Simulation summary

PET-OMat-S (machine-learned potential) predicts that CdZnS$_{2}$ (R3m) (strained +2.25% in shear between [11$\bar{2}$0] and [1$\bar{1}$00]) has an energy relative to the unstrained cell of 0.980 meV/atom and a shear stress of 0.599 GPa.
WC predicts that Sr$_{2}$ZrSnO$_{6}$ (P4/mmm) has a volume of 13.9 Å³/atom.
GGA-PBE gives Cd$_{2}$HfTiO$_{6}$ (R3) a mean electron effective mass of 0.43 m_e.
PET-MAD-S 1.6+D3(BJ) (machine-learned potential) predicts that cubic perovskite BaTiO$_{3}$ has a volume of 12.6 Å³/atom. In experiments on it, the volume is 12.86 Å³/atom (diffraction).